At the PET-OMat-S (machine-learned potential) level, Al2Ni7Si2 in P-6m2, #187 shows a compression modulus of 171 GPa.

At the TPSS level, Mn2YNbO6 in Cc (remark: doubtful: it includes the strain energy of another functional's geometry) shows a ΔEf of -2.37 eV/atom.

At the LDA level, cadmium metagermanate ilmenite (remark: doubtful: it includes the strain energy of another functional's geometry) shows a ΔEf of -1.79 eV/atom.

At the PBEsol level, a nanosheet of zirconium nitride bromide (both in-plane lattice constants changed by +2%) shows an ionization potential of 6.35 eV.

At the LDA level, AlInTi4N2 in P-6m2, #187 shows a mean density of states in a window of roughly ±0.2 eV centred on EF of 0.482 states/eV per atom.

At the MACE-MPA-0 (machine-learned potential) level, MgZnO2 in P3m1 (remark: without LO-TO splitting) shows a top zone-centre optical mode of 507 cm⁻¹.

At the rVV10 level, ordered W0.25Mo0.75Te2 in P-6m2, #187 shows a theoretical band gap of 0.69 eV.

At the PBEsol level, PbAg2GeSe4 in I-4, #82 shows an atomic volume of 27.9 Å3/atom.

According to LDA, MoZrSi2 in Pmm2, #25 (remark: without LO-TO splitting) has a top zone-centre optical mode of 406 cm⁻¹.

At the PBEsol level, ordered In0.5Ga0.5N in P-4m2, #115 (+0.5% isotropic strain within the (001) plane) shows a strain energy Es of 0.356 meV atom⁻¹ and a mean in-plane stress σ∥ (positive = tensile) of 0.917 GPa.

According to PBEsol, LuRe2SiC in Cmcm (on the lattice of LaRe2SiC) has a mean density of states in a window of roughly ±0.2 eV centred on EF of 0.482 states/eV per atom.

At the PET-OMat-S (machine-learned potential) level, cuprous chromite in R-3m, #166 (pressurized to 6 GPa) shows an atomic volume of 11.5 Å3/atom. Experiment gives CuCrO2 (R-3m) at ambient pressure a volume of 10.91 Å³/atom (diffraction).

According to RPBE, IrRh in Pmmm has a mean density of states in a window of roughly ±0.4 eV centred on EF of 1.240 states/eV per atom.

At the PBE level, Si3GeO8 in P4/mmm shows a density of 4.718 g/cc, a mean nearest-neighbour distance of 2.003 Å, a cell length a of 3.283 Å, a unit-cell parameter c of 9.303 Å and a ⟨d⟩ from the Si site to its 8 NNs of 2.001 Å.

At the RPBE level, FeCo2Ni2 in I4/mmm shows a total magnetic moment per atom of 1.46 μB per atom.

At the PBEsol level, ordered W0.75Mo0.25Te2 in P-6m2, #187 (-2.4% uniaxial deformation along [11-20]) shows a harmonic average of the effective mass of holes over crystal directions of 0.519 mₑ.

At the PBE level, NbScSiGe in Pmc21, #26 (keeping the ScVSiGe lattice) shows a mean density of states in a window of roughly ±0.2 eV centred on EF of 0.227 states/eV per atom.

According to LDA, MoW2NbS8 in P3m1, #156 (remark: doubtful) has a mean density of states in a window of roughly ±0.4 eV centred on EF of 0.187 states/eV per atom.

According to PBE+U, Mn2Sr2GeO7 in P-421m, #113 has a total magnetic moment per atom of 0.67 μB per atom.

According to MACE-MPA-0+D3(BJ) (machine-learned potential), Hf2SSe3 in P3m1 has a ΔEf of -1.46 eV/atom.

According to PBEsol, a nanosheet of nickel phosphorus trisulfide (both in-plane lattice constants changed by +4.5%) (remark: doubtful) has a mean density of states in a window of roughly ±0.2 eV centred on EF of 0.694 states/eV per atom, a strain energy Es of 40.34 meV atom⁻¹ and a mean normal membrane stress (tension positive) of 4.612 N/m.

At the r2SCAN level, nickeline (NiAs) in P63/mmc (-2.4% biaxial strain in the (0001) plane) (remark: without LO-TO splitting) shows a top zone-centre optical mode of 261 cm⁻¹.

According to PBEsol, a nanosheet of SiV2MoO10 (uniaxially strained in-plane by +3%, normal to a shortest lattice vector) has an electron affinity χ of 6.32 eV.

According to HSE06@PBE, K2GeBr6 in P4/mnc, #128 has a theoretical Eg^dir of 1.905 eV.

At the PBEsol+D3(BJ) level, ordered SnS0.5Se1.5 in P3m1, #156 (remark: doubtful: it relaxed to a cell whose proportions differ from the given one's by over 8%) shows a theoretical band gap of 0.21 eV.

At the PBE level, AlFeZr in Amm2, #38 shows a maximum site-projected spin moment of 1.830 μB.

According to PBE, MnFeTe2 in P-3m1 (+0.5% uniaxial strain along [0001]) has an atomic volume of 19.8 Å3/atom.

At the PET-OMAD-S (machine-learned potential) level, InAgAu in F-43m, #216 shows a min. optical phonon freq. at Γ (imag. as negative) of 106.7 cm⁻¹.

At the PBE level, LuY3O6 in R3, #146 (+3.6% isotropic strain within the (0001) plane) shows an atomic volume of 15.0 Å3/atom.

At the HSE06 level, zinc-blende CdTe in F-43m shows a theoretical Eg^dir of 1.294 eV. In the lab, it shows a band gap of 1.44 eV (β, 300 K).

At the r²SCAN+rVV10 level, 2H epsilon-gallium selenide shows a ΔEf of -0.68 eV/atom. In the lab, it shows a formation enthalpy of -159 kJ/mol (298 K).

At the LDA level, SnHfSe4 in Cmmm, #65 (remark: doubtful: it includes the strain energy of another functional's geometry) shows a ΔEf of -0.65 eV/atom.